Computed values

compound; space group; case; theory; remark; result; experimental value
rock-salt CsBr; Fm-3m; -; DFT-PBEsol; -; "average high-frequency dielectric constant 2.657; orientationally averaged refractive index in the long-wavelength limit 1.630; optical birefringence (extraordinary minus ordinary) 0.000"; CsBr (Pm-3m): electronic permittivity = 2.87, refractive index = 1.67 (infrared optical material)
BN; F-43m; 1.5 GPa; DFT-PBEsol; -; "average high-frequency dielectric constant 4.628; orientationally averaged refractive index in the long-wavelength limit 2.151; optical birefringence (extraordinary minus ordinary) 0.000"; "BN (hexagonal layered (hBN), P63/mmc) at ambient pressure: size of the birefringence = 0.9 (single crystal, at 250 nm, optically negative, imaging spectroscopic ellipsometry); BN (zincblende, F-43m) at ambient pressure: electronic permittivity = 4.46 (300 K), refractive index = 2.1 (300 K)"
Ti2O3; R-3m; 3 GPa; DFT-PBE; doubtful; average high-frequency dielectric constant 4.936; Ti2O3 (R-3c) at ambient pressure: electronic permittivity = 31.2 (in the basal plane, IR reflectance oscillator fit)
Ga2Al2PAs3; P-4m2; +1% equibiaxial strain in (001), other strain components zero; r2SCAN+D3(BJ)-ATM; -; "average high-frequency dielectric constant 9.505; orientationally averaged refractive index in the long-wavelength limit 3.083"; -
ScAl3O6; P-3m1; -; DFT-PBE; -; "average high-frequency dielectric constant 3.624; orientationally averaged refractive index in the long-wavelength limit 1.904; optical birefringence (extraordinary minus ordinary) -0.076"; -
CuAlTi2O6; R3; ε_biax = -0.75% in the (0001) plane; DFT-PBEsol; doubtful; "average high-frequency dielectric constant 9.450; orientationally averaged refractive index in the long-wavelength limit 3.074"; -
gamma-Si3N4; Fd-3m; -; DFT (LDA); -; "average high-frequency dielectric constant 5.271; orientationally averaged refractive index in the long-wavelength limit 2.296; optical birefringence (extraordinary minus ordinary) 0.000"; "Si3N4 (amorphous, noncrystalline): refractive index = 2.066 (at 413.3 nm); Si3N4 (phase not stated): electronic permittivity = 4"
rock-salt MgS; -; +3.6% [001]/[110] shear strain; DFT-PBE; -; "average high-frequency dielectric constant 5.421; orientationally averaged refractive index in the long-wavelength limit 2.328"; "unstrained MgS (B1, Fm-3m): refractive index = 2.271 (at 589 nm); unstrained MgS (rock-salt, Fm-3m): electronic permittivity = 5.11"
TiNF; F-43m; fixed HfNF cell; DFT-PBE; -; "average high-frequency dielectric constant 11.20; orientationally averaged refractive index in the long-wavelength limit 3.347; optical birefringence (extraordinary minus ordinary) 0.000"; -
cubic SrTiO3; Pm-3m; +1% biaxial strain in the (001) plane; DFT-PBE; -; average high-frequency dielectric constant 6.258; unstrained SrTiO3 (perovskite, Pm-3m): electronic permittivity = 5.2
CdHgZn2S4; P3m1; -3% biaxial strain in the (0001) plane; DFT-PBE; doubtful; "average high-frequency dielectric constant 7.410; orientationally averaged refractive index in the long-wavelength limit 2.722"; -
zinc-blende BP; F-43m; -; DFT-PBE; -; "average high-frequency dielectric constant 9.126; orientationally averaged refractive index in the long-wavelength limit 3.021; optical birefringence (extraordinary minus ordinary) 0.000"; electronic permittivity = 8.6 (zincblende), refractive index = 3 (at 632.8 nm, 298 K, Brewster angle)
defect chalcopyrite CdIn2Te4; I-4; +1.6% uniaxial strain along [001]; DFT-PBEsol; doubtful; "average high-frequency dielectric constant 10.53; orientationally averaged refractive index in the long-wavelength limit 3.244"; -
Pb2Zn2S3Se; P3m1; -; DFT-PBEsol; doubtful; "average high-frequency dielectric constant 8.389; orientationally averaged refractive index in the long-wavelength limit 2.896"; -
wurtzite ZnSe; P6_3mc; -; DFT-PBEsol; doubtful; average high-frequency dielectric constant 7.243; ZnSe (F-43m): electronic permittivity = 5.9
NbSe2Br2; C2/m; ε_biax = +1.2% in the (001) plane; PBE+D3(BJ); doubtful; "average high-frequency dielectric constant 7.308; orientationally averaged refractive index in the long-wavelength limit 2.703"; -